MACE-MPA-0 (machine-learned potential) predicts that Y3PSb2 [I4/mmm] has a heat of formation of -1.26 eV atom⁻¹.

DFT (r2SCAN) gives the (010) facet of YPtAg [Cmcm, orthorhombic] (19.0 Å thick film) a mean nearest-neighbor separation of 2.823 Å, a slab thickness d between the centres of the outermost atoms of 17.56 Å and a shortest interatomic distance of 2.742 Å.

DFT (PBEsol) gives C_N in Zr4BN2 [Cmcm, orthorhombic] (site fraction 1/12) a DOS near E_F (about ±0.4 eV) of 0.456 states/eV per atom.

In the lab, MgZn2O3 (alloy, P63mc) shows a band gap of 3.99 eV (film, optical transmission). hybrid DFT (HSE06) predicts that the (10-10) facet of MgZn2O3 [P-3m1, trigonal] (5.2 Å thick film) has a computed smallest direct gap of 1.387 eV.

DFT (LDA) predicts that Mo_Pt in PtAg3 [Pm-3m, cubic] (25% Mo doping) has a DOS near E_F (about ±0.4 eV) of 0.593 states/eV per atom, a spin polarization P close to the Fermi level of 3.00 %, a total magnetic moment per cell of 1.895 Bohr magnetons and a largest on-site spin moment of 1.369 Bohr magnetons.

GW (G₀W₀@r²SCAN) gives RuCd2C6N6 [P-31m, trigonal] a computed largest eigenvalue gap in the neighborhood of the Fermi level of 4.358 eV and a computed energy gap between occupied and unoccupied states of 4.358 eV.

vdW-DF-cx gives Rh3CuAl2 [P4/mmm, tetragonal] a DOS near E_F (about ±0.4 eV) of 0.592 states/eV per atom.

r²SCAN+SOC gives the (110) facet of Y5PtZn4 [P4/mmm, tetragonal] (10.0 Å thick film) a DOS near E_F (about ±0.2 eV) of 0.845 states/eV per atom.

rVV10 predicts that ordered TiCl1.5I1.5 [Amm2, orthorhombic] has a DOS near E_F (about ±0.4 eV) of 0.890 states/eV per atom, a spin polarization P close to the Fermi level of 11.29 % and a largest on-site spin moment of 0.087 Bohr magnetons.

DFT (r2SCAN) gives Hf_Ti (site 2 of 2) in D024 TiPt3 [P63/mmc, hexagonal] (site fraction 1/8) a ΔE_sub of -0.81 eV.

DFT (PBEsol) predicts that Cl substituting for S (site 1 of 2) in Cd5S3Se2 [Immm] (1 in 9) (remark: doubtful: it relaxed to a cell whose proportions differ from the given one's by over 8%) has a DOS near E_F (about ±0.4 eV) of 0.075 states/eV per atom.

vdW-DF-C09 gives the (110) facet of RbKMnF6 [F-43m, cubic] (11.8 Å thick film) a largest on-site spin moment of 2.597 Bohr magnetons.